Benchmark for BaAg2Hg2O4 (P4/nbm)

Volume. Calculations give 17.87 Å³/atom with r2SCAN+rVV10, 19.15 Å³/atom with DFT (PBE) and 18.33 Å³/atom with r2SCAN meta-GGA. In the lab it is 18.11 Å³/atom (diffraction).